Compound & Space group & Functional & Formation energy from the elements [eV atom⁻¹] & experimental value \\
\hline
SrPtBe & P213 & r2SCAN+rVV10 & -0.6 & - \\
RbDyO2 & R-3m & r2SCAN & -3.0 & - \\
Li2TiS2 & P-3m1 & r2SCAN & -1.4 & - \\
ScIrBi & F-43m & PBE & -0.6 & - \\
UO2Br2 & Pmna & r2SCAN+rVV10 & -2.3 & UO2Br2 (phase not stated): formation enthalpy -276.6 kcal/mol, or -2.399 eV/atom (298 K) \\
SmZnPO & P4/nmm & r2SCAN & -2.0 & - \\
UTaO5F & P21/m & r2SCAN+rVV10 & -3.2 & - \\
FeCoP & Pnma & r2SCAN & -0.4 & - \\
Li2Mo5Ni12 & Immm & r2SCAN & 0.0 & - \\
aragonite-type lanthanum orthoborate & - & r2SCAN & -3.3 & - \\
NiAs-type platinum monobismuthide & - & r2SCAN & -0.3 & - \\
CuPN2 & I-42d & HSE06 & -0.3 & - \\
YPtBi & F-43m & r2SCAN+rVV10 & -1.2 & - \\
OsTeS & P213 & r2SCAN+rVV10 & -0.3 & - \\
Na2SnTeO6 & P6322 & r2SCAN+rVV10 & -1.7 & - \\
ilmenite-type ZnGeO3 & R-3 & PBEsol & -1.6 & - \\
tungstia (WO3) & P6mm & r2SCAN & -2.3 & WO3 (P21/c): formation enthalpy -842.9 kJ/mol \\
BaPtSi3 & I4mm & r2SCAN & -0.6 & - \\
YPd & Cmcm & LDA & -0.9 & YPd (phase not stated): formation enthalpy -190 kJ/mol (298 K, high temperature calorimetry) \\
Li2NiSi3 & P63/mmc & r2SCAN & -0.3 & - \\
cubic gallium(III) antimonide & - & r2SCAN+rVV10 & -0.2 & formation enthalpy -0.217 eV/atom (298 K) \\
RuAsTe & P21/c & r2SCAN+rVV10 & -0.5 & - \\
LaMgGeSb & P4/nmm & r2SCAN+rVV10 & -0.8 & - \\
Rh5Ir3AuBe & P4mm & r2SCAN & -0.1 & - \\